Computed values

According to WC, monoclinic W$_{2}$Mo$_{2}$S$_{7}$Se [Pm] (uniaxial strain ∥ [010]: -3%, transverse dimensions constant) (remark: doubtful) has an effective mass of electrons of 0.56 m_0.
At the PET-MAD-S 1.6 (machine-learned potential) level, a two-dimensional crystal of NbW$_{2}$S$_{6}$ (-2.4% uniaxial strain along the shortest lattice vector) shows a strain energy of 6.471 meV per atom and a 2D uniaxial stress σ (positive in tension) of -2.911 N/m.
According to DFT (PBEsol), a two-dimensional crystal of InGaSe$_{3}$ (uniaxial strain of -2% in the sheet plane, transverse to the shortest primitive vector) (remark: doubtful) has a conduction band minimum below the vacuum level of 5.63 eV.
At the DFT (PBE) level, orthorhombic PdIrGeSi [Pmn2$_{1}$] shows a ΔH$_{f}$ of -0.52 eV/atom.
According to SevenNet-0 (machine-learned potential), trigonal AuBiSe$_{2}$ [P3m1] (remark: doubtful: it relaxed to a cell whose proportions differ from the given one's by over 8%) has a volume per atom of 30.4 Å³ per atom.
Experimentally, CuTlSe2 (I-42d) has a volume of 24.81 Å³/atom (diffraction). According to PET-OMAD-S (machine-learned potential), tetragonal CuTlSe$_{2}$ [I$\bar{4}$2d] has a volume per atom of 25.1 Å³ per atom.
At the SevenNet-0 (machine-learned potential) level, cubic Sb$_{2}$Ti$_{2}$O$_{7}$ [Fd$\bar{3}$m] shows a polycrystalline longitudinal sound velocity of 6.753 km s⁻¹, a speed of sound (shear waves, polycrystal) of 3.416 km s⁻¹ and a Debye temperature from elastic constants of 494.4 K.
According to GW (G₀W₀@PBE), Ga3P2As [P3m1] (at 4 GPa) has a calculated direct band gap of 2.071 eV.
According to PET-OMat-S (machine-learned potential), tetragonal YBaCuCrO$_{5}$ [P4mm] has a volume per atom of 13.3 Å³ per atom.
At the r2SCAN+rVV10 level, tetragonal Mn$_{2}$GaAl$_{2}$Ge [P4mm] (remark: doubtful: it includes the strain energy of another functional's geometry) shows a ΔH$_{f}$ of -0.20 eV/atom.
According to DFT (PBEsol), monoclinic MnCoNi$_{6}$ [C2/m] (under biaxial strain of -0.5% in the (001) plane) has a calculated energy gap of 0.00 eV.
According to DFT (PBEsol), ScHfFe4 [F-43m] has a ΔH$_{f}$ of -0.34 eV/atom.